{"compound": "hexagonal manganese molybdenum nitride MnMoN₂", "space_group": "#187", "system": "on the lattice of WMoN2", "method": "MS2", "magnetic moment [μB/atom]": 1.21}
{"compound": "tetragonal strontium lead tin oxide Sr₂PbSnO₆", "space_group": "#123", "method": "DFT (PBE)", "formation energy [eV/atom]": -1.78}
{"compound": "tetragonal strontium zinc germanide SrZn₂Ge₂", "space_group": "#139", "system": "+2% uniaxial strain along [100], other dimensions held", "method": "DFT (PBE)", "mean density of states in a window of roughly ±0.2 eV centred on EF [states/eV per atom]": 0.229}
{"compound": "hexagonal cesium vanadium bromide CsVBr₃", "space_group": "#194", "system": "no spin", "method": "PBE0", "calculated VBM–CBM gap [eV]": 0.00}
{"compound": "cubic tin telluride SnTe₂", "space_group": "#227", "method": "r2SCAN meta-GGA", "mean density of states in a window of roughly ±0.4 eV centred on EF [states/eV per atom]": 0.555}
{"compound": "tetragonal Au-Bi compound AuBi₃", "space_group": "#123", "method": "DFT-LDA", "V/N [A^3/atom]": 29.2}
{"compound": "orthorhombic vanadium oxide V₂O₅", "space_group": "#25", "method": "revTPSS", "mean density of states in a window of roughly ±0.4 eV centred on EF [states/eV per atom]": 0.144}
{"compound": "Ti2TaVSi4", "space_group": "Pmm2", "method": "PET-OMat-S (machine-learned potential)", "formation energy [eV/atom]": -0.38}
{"compound": "rhombohedral SbAlP₂", "space_group": "#160", "method": "DFT (PBEsol)", "V/N [A^3/atom]": 25.3}
{"compound": "Mo2S2SeTe", "space_group": "Pm", "method": "PET-OMat-S (machine-learned potential)", "remark": "doubtful: it includes the strain energy of another functional's geometry", "formation energy [eV/atom]": -0.64}
{"compound": "hexagonal tungsten rhenium sulfide WReS₄", "space_group": "#187", "system": "on the lattice of WReSe4", "method": "rev-vdW-DF2", "mean NN distance [Å]": 2.426, "⟨dNN⟩ (S site, 3-fold coordination) [Å]": 2.426}
{"compound": "orthorhombic CdHgPCl", "space_group": "#25", "system": "+2.4% biaxial strain in the (010) plane", "method": "MACE-MPA-0 (machine-learned potential)", "remark": "without LO-TO splitting", "highest phonon wavenumber at q = 0 (without LO–TO splitting) [cm⁻¹]": 370}
{"compound": "NiNb2Se6", "space_group": "P42/mnm", "method": "PET-OMat-S (machine-learned potential)", "remark": "without LO-TO splitting", "highest phonon wavenumber at q = 0 (without LO–TO splitting) [cm⁻¹]": 286}
{"compound": "rhombohedral TiMo₂Si₂C₅", "space_group": "#160", "method": "SevenNet-0 (machine-learned potential)", "V/N [A^3/atom]": 11.8}
{"compound": "monoclinic Pt-Cu-Al compound PtCuAl₂", "space_group": "#10", "system": "-1.5% biaxial strain in the (001) plane", "method": "DFT (PBEsol)", "longest center-to-vertex distance in the Pt coordination polyhedron [Å]": 2.800, "ε⊥ (normal to the (001) plane) [%]": 1.454}
{"compound": "cubic Li-Pd-Pb compound LiPd₂Pb", "space_group": "#225", "method": "DFT (PBEsol)", "V/N [A^3/atom]": 16.2, "measured": "volume 16.26 Å³/atom (diffraction)"}
{"compound": "monoclinic Y₂GeO₅", "space_group": "#15", "system": "-1.6% biaxial strain in the (001) plane", "method": "PET-OMAD-S (machine-learned potential)", "E(ε) − E(0) [meV/atom]": 4.627, "average in-plane stress (tensile positive) [GPa]": -3.384}
{"compound": "tetragonal rubidium cadmium antimonide RbCdSb", "space_group": "#129", "system": "+1.2% biaxial strain in the (001) plane", "method": "r2SCAN meta-GGA", "ε⊥ (normal to the (001) plane) [%]": -1.004}
{"compound": "cubic Co-Cu-Ni-Sn compound CoCuNiSn", "space_group": "#216", "method": "DFT (PBEsol)", "elastic stiffness c44 [GPa]": 97.52}
{"compound": "orthorhombic SbO₂", "space_group": "#33", "method": "MACE-MPA-0 (machine-learned potential)", "formation energy [eV/atom]": -1.56, "measured": "formation enthalpy -907.5 kJ/mol for Sb2O4 (cervantite, 298.15 K)"}
{"compound": "GeSi5", "space_group": "P31m", "method": "DFT (PBE)", "frequency of the lowest Γ-point optical mode (negative values denote imaginary frequencies) [cm⁻¹]": 89.65}
{"compound": "tetragonal cesium manganese phosphide CsMn₂P₂", "space_group": "#139", "system": "+0.8% biaxial strain in the (001) plane", "method": "PW91", "magnetic moment [μB/atom]": 0.70}
{"compound": "rhombohedral aluminum gallium oxide AlGaO₃", "space_group": "#148", "method": "DFT (PBEsol)", "V/N [A^3/atom]": 9.3}
{"compound": "orthorhombic Tl₆SiGeF₁₄", "space_group": "#65", "system": "+2.4% biaxial strain in the (100) plane, other dimensions held", "method": "r2SCAN meta-GGA", "conduction-band effective mass [m_e]": 0.50}
{"compound": "Hf3Si3N8", "space_group": "P-6", "method": "r2SCAN meta-GGA", "elastic stiffness c13 [GPa]": 100.9, "elastic stiffness c33 [GPa]": 337.5, "elastic stiffness c44 [GPa]": 34.26, "ν_VRH": 0.376, "isotropic aggregate VP [km/s]": 6.006, "shear sound speed (polycrystalline) [km/s]": 2.677}
{"compound": "K4TiCO6", "space_group": "C2", "method": "DFT-LDA", "calculated Eg^dir [eV]": 3.527}
{"compound": "hexagonal BN", "system": "at 3 GPa", "method": "DFT-LDA", "V/N [A^3/atom]": 8.1, "measured": "BN (P63/mmc) at ambient pressure: volume 9.04 Å³/atom (diffraction)"}
{"compound": "monoclinic Cd₈SSe₇", "space_group": "#6", "system": "+4.5% shear strain between [100] and [001]", "method": "HSE06@PBE", "calculated Eg^dir [eV]": 1.446}
{"compound": "Ti3P-type Nb3Si", "space_group": "P42/n", "method": "r2SCAN meta-GGA", "calculated density [g/cm3]": 7.485, "mean NN distance [Å]": 2.589, "a-axis lattice constant [Å]": 10.23, "c lattice constant [Å]": 5.206, "first-shell ⟨d⟩ at the Nb site [Å]": 2.958, "measured": "density 7.52 g/cm³ (Ti3P type, from lattice parameters), a = 10.23, c = 5.189 Å (Ti3P type, powder X-ray diffraction)"}
{"compound": "rhombohedral lithium iron palladium oxide Li₃Fe₃PdO₈", "space_group": "#166", "method": "revTPSS", "magnetic moment [μB/atom]": 1.00}
{"compound": "Li6GeWS8", "space_group": "P-42m", "method": "HSE06 hybrid DFT", "remark": "doubtful: the step to a band edge, which was taken from another method's bands, may not hold here", "calculated VBM–CBM gap [eV]": 0.48}
{"compound": "trigonal magnesium mercury sulfide MgHg₅S₆", "space_group": "#156", "method": "BLYP+D3", "formation energy [eV/atom]": -0.60}